Simulation summary

* OsAgO4 (I-4, no. 82): r2SCAN (remark: doubtful: it relaxed to a cell whose proportions differ from the given one's by over 8%) second-order elastic constant C44 4.65 GPa, maximum atom-resolved spin moment 0.398 μ_B
* Zr2TiCo6Sn3 (Immm, no. 71): PBEsol ΔEf -0.42 eV atom⁻¹
* AgCd2AlTe4 (I-42m): PBEsol (remark: doubtful) mean high-frequency relative permittivity 9.038, directionally averaged long-wavelength refractive index 3.006
* Ca2SnO4 (calcium orthostannate) (Pbam, no. 55), at 6 GPa: HSE06 volume 12.5 Å³/atom; vs measured: Ca2SnO4 (Pbam) at ambient pressure: volume = 13.02 Å³/atom (diffraction)